Task: estimate the HSE06 hybrid DFT result for MoVP (P-62m) (on the lattice of NbVP).
Answer: computed band gap 0.0 eV

Q: What does DFT-LDA give for NaPtPS4 (I4/mcm, #140)?
A: The computed band gap is 1.4 eV.

Q: What does DFT-LDA give for Ni2Ge (P63/mmc) (+1% biaxial strain in the (0001) plane)?
A: The computed band gap is 0.0 eV.

Q: What does HSE06 hybrid DFT give for Li2CaMgBr4Cl2 (P1, #1) (uniaxial strain ∥ [010]: +2%, transverse dimensions constant)?
A: The computed band gap is 5.7 eV.

Task: estimate the HSE06 hybrid DFT result for Rh3AsP (I212121, #24) ((100)-plane biaxial strain: +2.4%).
Answer: computed band gap 0.0 eV

Q: What does r2SCAN meta-GGA give for BeCdSeTe (Pmm2)?
A: The computed band gap is 1.5 eV.

Q: What does DD-r2SCANH give for Mg3ZnO4 (C2/m)?
A: The computed band gap is 6.8 eV.

Task: estimate the optB86b-vdW result for InGa2BAs4 (R3m).
Answer: computed band gap 0.0 eV

Q: What does r2SCANh give for RbK2LaCl6 (R3, #146) (uniaxial strain ε = +1.5% along [0001])?
A: The computed band gap is 6.7 eV.

Q: What does LDA (VWN) give for InGeS (P4/nmm, #129)?
A: The computed band gap is 0.0 eV.

Task: estimate the AM05 result for Sc2AsSe (P63/mmc) (on the lattice of Sc2AsTe).
Answer: computed band gap 0.0 eV

Q: What does HSE06 hybrid DFT give for InAl4P5 (I-4m2)?
A: The computed band gap is 2.2 eV.

Q: What does PBE0 give for BeHg4Se5 (I-4, #82)?
A: The computed band gap is 1.2 eV.

Task: estimate the HSE06 hybrid DFT result for CdBiO2I (I4mm, #107).
Answer: computed band gap 2.4 eV
As measured, CdBiO2I (alloy, I4/mmm) has a band gap of 2.52 eV (nanostructure, optical absorption edge).

Task: estimate the HSE06 hybrid DFT result for VWNbRu (F-43m, #216).
Answer: computed band gap 0.0 eV

Q: What does HSE06+D3(BJ) give for downeyite (SeO2)?
A: The computed band gap is 5.2 eV.

Task: estimate the HSEsol result for Ru7Pd (Im-3m, #229) (in the unit cell of Fe7Pd).
Answer: computed band gap 0.0 eV

Q: What does HSE06 hybrid DFT give for Cu2InGaSe4 (I-42m, #121)?
A: The computed band gap is 0.8 eV.

Q: What does PBEsol+DMFT give for Pt7Ni2 (P-31m) (at 2.5 GPa)?
A: The computed band gap is 0.0 eV.

Task: estimate the HSE06 hybrid DFT result for Sc2RhPt (P4/mmm, #123).
Answer: computed band gap 0.0 eV

Q: What does DFT-LDA give for rock-salt CaO (Fm-3m)?
A: The computed band gap is 3.5 eV.
Experimentally, it has a band gap of 6.9 eV (direct, optical).

Task: estimate the M06 result for YAlF6 (Fm-3m, #225).
Answer: computed band gap 8.9 eV

Task: estimate the HSE06 hybrid DFT result for Ti3Mo2 (R-3m, #166) ((0001)-plane biaxial strain: +2%, cell clamped out of plane).
Answer: computed band gap 0.0 eV

Task: estimate the HSE06 hybrid DFT result for Mg2Zn2S3Te (R3m) (+1.5% biaxial strain in the (0001) plane).
Answer: computed band gap 1.3 eV

Task: estimate the HSE06 hybrid DFT result for corundum-type In2O3 (R-3c, #167) ((11-20)-plane biaxial strain: -0.75%).
Answer: computed band gap 2.8 eV
Experimentally, unstrained In2O3 (corundum type, R-3c) has a band gap of 3.0 eV (approximate).

Task: estimate the DFT-LDA result for ThCr2Si2-type SrCo2Si2 (I4/mmm, #139) ((001)-plane biaxial strain: +1%).
Answer: computed band gap 0.0 eV

Task: estimate the DFT (PBEsol) result for Sc6SbAs3Se2 (C2, #5).
Answer: computed band gap 0.0 eV

Q: What does HSE06 hybrid DFT give for LaZnAs (Cmcm, #63)?
A: The computed band gap is 0.0 eV.

Task: estimate the HSE06 hybrid DFT result for HfNiRhIn (F-43m, #216) (in the unit cell of HfRuRhIn).
Answer: computed band gap 0.0 eV

Task: estimate the HSE06 hybrid DFT result for In2SbGaAlAs5 (Cm, #8) (uniaxial strain ∥ [001]: +4.5%, transverse dimensions constant).
Answer: computed band gap 0.6 eV

Task: estimate the GW (G0W0@HSE06) result for KLiSe (P-6m2) (on the lattice of KLiS).
Answer: computed band gap 4.4 eV

Q: What does HSE06+D3 give for Ga2TeSe (R3m, #160) ((0001)-plane biaxial strain: +3%)?
A: The computed band gap is 0.8 eV.
Experiment gives GaTe0.5Se0.5 (alloy, monoclinic, C2/m) a band gap of 1.8 eV (nanostructure, photoluminescence).